First-principles data

Calculations on Pd<sub>4</sub>CuSi<sub>3</sub> [P4/mmm] with DFT-r2SCAN yield an atomic volume of 13.7 Å³/atom.
Calculations on Ca<sub>2</sub>Zn<sub>3</sub>CdGa<sub>2</sub>Al<sub>2</sub> [C2] with DFT (LDA) yield a density of electronic states g(E) within roughly 0.4 eV on either side of the Fermi level of 0.338 states/eV per atom.
With BLYP, we obtain for BaLaAg2Zn2 [P-3m1] a formation energy from the elements of -0.42 eV atom⁻¹.
Calculations on PdTeSe [P2<sub>1</sub>/c] with DFT-r2SCAN yield a density of electronic states g(E) within roughly 0.4 eV on either side of the Fermi level of 0.499 states/eV per atom.
With DFT (LDA), we obtain for KB<sub>3</sub>S<sub>5</sub> [P1] (remark: doubtful: it includes the strain energy of another functional's geometry) a formation energy from the elements of -0.71 eV atom⁻¹.
With DFT-PBEsol, we obtain for BaCa<sub>2</sub>Pb<sub>3</sub>S<sub>6</sub> [C2/m] a formation energy from the elements of -1.35 eV atom⁻¹.
Calculations on ZnN [F-43m] (in the CoN lattice) with DFT-r2SCAN yield a density of electronic states g(E) within roughly 0.2 eV on either side of the Fermi level of 0.593 states/eV per atom and a mean Fermi speed of 5.584 10⁵ m/s.
Experimentally, TiO2 (Pnma) has a volume of 11.43 Å³/atom (diffraction). With PET-OMAD-S (machine-learned potential), we obtain for ramsdellite TiO2 [Pnma] an atomic volume of 11.3 Å³/atom.